First-principles data

formula & space group & method & mean atomic volume [Å^3/atom] & lab value \\
\hline
CuP₂Rb₅ & R3̄m, no. 166 & r2SCAN+rVV10 & 32 & - \\
GaLiN₄Si₂ & Pc, no. 7 & HSE06 & 10 & - \\
Al₃BC & P6₃/mmc, no. 194 & r2SCAN & 12 & - \\
full-Heusler Co₂SnV & - & r2SCAN & 13 & volume 13.46 Å³/atom (diffraction) \\
AsB₄P₃ & P3m1, no. 156 & r2SCAN & 12 & - \\
CNi₃U₅ & Ama2, no. 40 & r2SCAN & 18 & - \\
Ac₄F₂S₃ & R3̄m, no. 166 & r2SCAN+rVV10 & 25 & - \\
NaAg(CN)2 & C2/c & HSE06 & 19 & volume 17.61 Å³/atom (diffraction) \\